Calculated properties

Within GGA-PBEsol, CdTl₄P₄Se (R3m, No. 160) (+3.6% [11̄00] uniaxial strain, lateral dimensions fixed) is found to have an energy relative to the unstrained cell of 9.316 meV/atom and a uniaxial stress, positive in tension of 3.004 GPa.
Within GGA-PBEsol, Au₂Pt₇ (P3̄1m, No. 162) is found to have an elastic constant C33 of 360.7 GPa, an elastic constant C44 of 41.02 GPa, a Poisson's ratio (Hill average) of 0.393, a longitudinal speed of sound in a polycrystal of 4.021 km/s, a transverse speed of sound in a polycrystal of 1.689 km/s and an elastic Debye temperature of 228.4 K.
Within HSE06 hybrid DFT, silver thioarsenate (Ag₃AsS₄) (Pmn2₁, No. 31) (shear strain of +4.5% between the [100] and [010] directions) is found to have a mean distance to the nearest neighbour of 2.319 Å, a shortest distance from As to its first shell of neighbours of 2.175 Å and a longest distance from As to its first shell of neighbours of 2.192 Å.
LiAgCrO4 (I-4) (+2.4% uniaxial strain along [001]) was studied in WC, where its volume equals 14.4 Å³/atom.
Within DFT-LDA, Mn2CoSi (F-43m) is found to have a volume of 10.4 Å³/atom.
Within PBEsol+D3(BJ), stannite copper zinc germanium sulfide (I4̄2m, No. 121) (shear strain of +1.5% between the [001] and [100] directions) is found to have an energy relative to the unstrained cell of 0.618 meV/atom and a shear stress of 0.740 GPa.
Ag₄Au₅Mn (P2/m, No. 10) was studied in GGA-PBEsol (remark: not the ground state), where its lowest optical phonon at the zone centre (negative if imaginary) equals 51.20 cm⁻¹.
ZrPd2Cu (I4/mmm) (-4.5% biaxial strain in the (110) plane) was studied in GGA-PBEsol, where its density of states within about 0.2 eV of the Fermi level equals 0.400 states/eV per atom, its mean Fermi velocity equals 4.878 10⁵ m/s, its energy relative to the unstrained cell equals 70.06 meV/atom and its mean in-plane stress, positive in tension equals -16.36 GPa.
Within GGA-PBEsol, CsLiHg₄Bi₂ (P3m1, No. 156) is found to have a volume of 31.0 Å³/atom.
Within HSE06 hybrid DFT, Mg₂TaN₃ (C2/m, No. 12) is found to have a calculated smallest direct gap of 2.538 eV.
Within HSE03, HfWS2Te2 (P3m1) is found to have a density of states within about 0.2 eV of the Fermi level of 0.197 states/eV per atom.
Sc₃Ga (Pm3̄m, No. 221) was studied in rMS-RPBEl, where its volume equals 21.7 Å³/atom.
Within HSE06+D3(BJ), In3Te4 (R-3m) (+2.25% shear strain between [11-20] and [0001]) is found to have a density of states within about 0.2 eV of the Fermi level of 0.184 states/eV per atom, an energy relative to the unstrained cell of 0.929 meV/atom and a shear stress of 0.449 GPa.
Within HSE06 hybrid DFT, In₄Ga₂P₅As (P3m1, No. 156) (uniaxial [11̄00] strain of +4.5%) is found to have a calculated band gap of 0.64 eV.
Mg2Hg2SSe3 (R3m) was studied in PET-MAD-S 1.6 (machine-learned potential), where its elastic constant C44 equals 14.77 GPa, its Poisson's ratio (Hill average) equals 0.355, its longitudinal speed of sound in a polycrystal equals 3.575 km/s, its transverse speed of sound in a polycrystal equals 1.695 km/s and its elastic Debye temperature equals 189.1 K.
Sc₄GeAsTe₂ (P2/m, No. 10) was studied in r2SCAN meta-GGA, where its lattice constant a equals 6.929 Å, its lattice constant b equals 4.000 Å, its lattice constant c equals 7.061 Å, its density equals 5.228 g/cm³, its mean distance to the nearest neighbour equals 2.779 Å and its β of the conventional cell equals 109.0 °.
SnF₂O₃S₂ (P3₁21, No. 152) was studied in TM, where its calculated smallest direct gap equals 0.575 eV.
TaSiGe (P3₁12, No. 151) (uniaxial [0001] strain of -0.8%) was studied in r2SCAN meta-GGA, where its mean transverse strain equals 0.152 %.
Within HLE17, K2BaTa2O7 (I4/mmm) (on the lattice of K2SrTa2O7) is found to have a mean electron mass of 0.50 m_e.
Cd₄SeSTe₂ (I4̄, No. 82) was studied in GGA-PBEsol, where its hole mass (harmonic mean over directions) equals 0.165 m_e.
SrPbBi₄O₈ (Cm, No. 8) was studied in MACE-MPA-0+D3(BJ) (machine-learned potential) (remark: without LO-TO splitting), where its top optical phonon equals 620 cm-1.
Within r2SCAN meta-GGA, Cd3Zn2Te4Se (Cm) (at 3 GPa) is found to have a hole mass (harmonic mean over directions) of 0.238 m_e.
Within GGA-PBEsol, yttrium orthoferrite (YFeO₃) (R3̄c, No. 167) (remark: doubtful) is found to have a volume of 10.4 Å³/atom. Measurements on YFeO3 (Pnma) find a volume of 11.19 Å³/atom (diffraction).
PdS6Br2 (P-1) (+1% uniaxial strain along [001], other dimensions held) was studied in rev-vdW-DF2 (remark: doubtful), where its mean electron mass equals 1.15 m_e.
Within r2SCAN meta-GGA, Ge₅Si₄C (Imm2, No. 44) (under biaxial strain of -3% in the (001) plane) is found to have a longest distance from Ge to its first shell of neighbours of 2.379 Å and a strain normal to the (001) plane of 2.161 %.
Y4Si5Ge (C2/m) (-1% uniaxial strain along [001]) was studied in GGA-PBEsol, where its density of states within about 0.2 eV of the Fermi level equals 0.261 states/eV per atom, its energy relative to the unstrained cell equals 0.904 meV/atom and its uniaxial stress, positive in tension equals -1.468 GPa.
Within r²SCAN+D3(BJ), strontium hexaboride (SrB₆) (Pm3̄m, No. 221) (uniaxial [110] strain of -1.5%) is found to have an energy relative to the unstrained cell of 1.873 meV/atom and a uniaxial stress, positive in tension of -3.682 GPa.
Within r²SCAN+D3(BJ), TeAs2 (P-3m1) (at 1 GPa) is found to have a change in volume of -2.374 %.
Mg2CdZnTe4 (Cm) (-1.5% uniaxial strain along [001], other dimensions held) was studied in r2SCAN meta-GGA, where its mean electron mass equals 0.18 m_e.
Within PET-OMAD-S (machine-learned potential), Hg₅Se₄Te (P3m1, No. 156) (remark: without LO-TO splitting) is found to have a top optical phonon of 176 cm-1.
Ag₃VTe₄ (P4̄3m, No. 215) was studied in r2SCAN meta-GGA, where its energy of formation equals -0.20 eV/atom.
SnGeSc₄S₈ (R3m, No. 160) was studied in GGA-PBEsol, where its hole mass (harmonic mean over directions) equals 0.781 m_e.